chalcostibite copper antimony disulfide; PBE+D3; formation energy -0.28 eV per atom; vs measured: formation enthalpy -119 kJ/mol, or -0.308 eV/atom (298 K, EMF)
zinc-blende cadmium telluride (space group F$\bar{4}$3m); OFR2; formation energy -0.48 eV per atom; vs measured: formation enthalpy -92 kJ/mol (298 K)
YAG (yttrium aluminum garnet) (space group Ia$\bar{3}$d); r2SCANh; formation energy -3.61 eV per atom; vs measured: formation enthalpy -7177 kJ/mol, or -3.719 eV/atom (298 K, calorimetry)
SrIn$_{2}$As$_{2}$ (space group P6$_{3}$/mmc); revPBE; formation energy -0.59 eV per atom
CsGdZnTe$_{3}$ (space group Cmcm); GGA-PBE; formation energy -1.13 eV per atom
IrSn$_{2}$ (space group Fm$\bar{3}$m); GGA-PBE; formation energy -0.27 eV per atom
LiNb$_{3}$O$_{8}$ (lithium triniobate) (space group P2$_{1}$/c); RPBE; formation energy -2.48 eV per atom
Pb$_{5}$S$_{2}$I$_{6}$ (space group C2/m); r2SCAN-L; formation energy -0.73 eV per atom
c-zirconium oxide; GGA-PBE; formation energy -3.35 eV per atom; vs measured: ZrO2 (phase not stated): formation enthalpy -1101 kJ/mol, or -3.804 eV/atom (298 K)
chalcopyrite lithium indium telluride (space group I$\bar{4}$2d); rev-vdW-DF2; formation energy -0.60 eV per atom
NaCl-type ytterbium monoselenide; GGA-PBEsol; formation energy -1.99 eV per atom; vs measured: formation enthalpy -2.3004 eV/atom (298 K)
Pb$_{7}$O$_{4}$(BO$_{3}$)Br$_{3}$ (space group C2/c); DFT-LDA; formation energy -1.44 eV per atom